formula & symmetry & system & functional & remark & result & measured \\
\hline
fluorite-type LaH$_2$ & Fm-3m & initial symmetry I4/mmm & PBE+D4 & - & density of states within about 0.2 eV of the Fermi energy 0.286 states/eV per atom; mean carrier speed at the Fermi energy 5.574 10⁵ m/s; energy relative to the fluorite phase 0.88 meV atom⁻¹ & - \\
NbN & P63mc & - & DFT-LDA & - & density of states within about 0.2 eV of the Fermi energy 0.299 states/eV per atom; mean carrier speed at the Fermi energy 3.239 10⁵ m/s & - \\
Ge2 O6 S1 Se1 & Pm & - & GGA-PBE & - & harmonic mean of the directional hole effective masses 1.994 mₑ & - \\
AgAl & R-3m & - & GGA-PBE & - & density of states within about 0.2 eV of the Fermi energy 0.358 states/eV per atom & - \\
ZnMgTe$_2$ & P3m1 & - & GGA-PBEsol & - & lowest Γ-point phonon frequency excluding acoustic modes (imaginary reported as negative) 20.50 cm^-1; mean electronic dielectric constant ε$_∞$ 7.213; orientationally averaged refractive index in the long-wavelength limit 2.686 & - \\
Ta$_2$O$_5$ & P-1 & - & GGA-PBE & doubtful: it includes the strain energy of another functional's geometry & formation energy -2.83 eV per atom & Ta2O5 (β, orthorhombic): formation enthalpy -2047.3 kJ/mol \\
Nb$_2$CN & Imma & uniaxial strain ε = -1% along [100] & GGA-PBE & - & V/N 11.0 Å3/atom & - \\
Hf$_3$N$_4$ & Fd-3m & - & DFT-LDA & - & harmonic mean of the directional hole effective masses 0.637 mₑ & - \\
Mo$_2$Se$_3$Te & P3m1 & -1.6% (0001) biaxial strain & PBE+D3(BJ) & doubtful & mean electronic dielectric constant ε$_∞$ 15.74; orientationally averaged refractive index in the long-wavelength limit 3.967 & - \\
SiO$_2$ & P2$_1$2$_1$2$_1$ & -0.75% (100) biaxial strain & Vashishta (force field) & - & E(ε) − E(0) 0.366 meV atom⁻¹; average in-plane stress (tensile positive) -0.561 GPa & - \\
Li3FeF6 & R-3 & - & GGA-PBE & - & net spin moment 0.50 μB/atom & - \\
ThCr2Si2-type Fe$_2$BaAs$_2$ & - & - & DFT-LDA & doubtful & density of states within about 0.2 eV of the Fermi energy 0.642 states/eV per atom & - \\
VMnS$_3$ & C2 & at the lattice parameters of MnPS$_3$ & DFT-LDA & - & net spin moment 0.00 μB/atom & - \\
Si$_2$GeSn & Pmm2 & +1% (001) biaxial strain & PBE0 & doubtful: the step to a band edge, which was taken from another method's bands, may not hold here & calculated E$_g$ (direct) 1.540 eV & - \\
27R-SiC & R3m & - & GGA-PBEsol & - & V/N 10.3 Å3/atom & volume 10.34 Å³/atom (27-layer polytype, diffraction) \\
In$_4$P$_3$As & Cm & - & SCAN & doubtful: it includes the strain energy of another functional's geometry & formation energy -0.32 eV per atom & - \\
NiSi2 & Fm-3m & -0.75% biaxial strain in the (001) plane & r2SCAN meta-GGA & - & V/N 12.9 Å3/atom & unstrained NiSi2 (Fm-3m): volume 13.17 Å³/atom (diffraction) \\
TiMo$_5$N$_6$ & P-3m1 & - & SevenNet-l3i5 (machine-learned potential) & - & formation energy -0.40 eV per atom & - \\
MoWTe$_4$ & P2$_1$/m & -1.6% (001) biaxial strain & r2SCAN meta-GGA & - & density of states within about 0.4 eV of the Fermi energy 0.266 states/eV per atom & - \\
La2RuAl8 & P4/mmm & - & MACE-MPA-0 (machine-learned potential) & - & formation energy -0.40 eV per atom & - \\
MoReS4 & P-6m2 & - & rVV10 & - & net spin moment 0.10 μB/atom & - \\
InAlAsBi & Pm & - & revPBE+D3(BJ) & - & V/N 29.4 Å3/atom & - \\
cubic perovskite MnTlF$_3$ & - & - & GGA-PBE & not the ground state & theoretical density 6.602 g cm⁻³; average nearest-neighbor distance ⟨d$_{NN}$⟩ 2.329 Å; unit-cell parameter a 4.301 Å; ⟨d$_{NN}$⟩ (Tl site, 12-fold coordination) 3.041 Å & density 6.79 g/cm³ (cubic perovskite), a = 4.248 Å (cubic perovskite, 298 K, X-ray and neutron diffraction) \\
SnGe2Si & Cm & -1.5% uniaxial strain along [100] & GGA-PBE & - & V/N 25.6 Å3/atom & - \\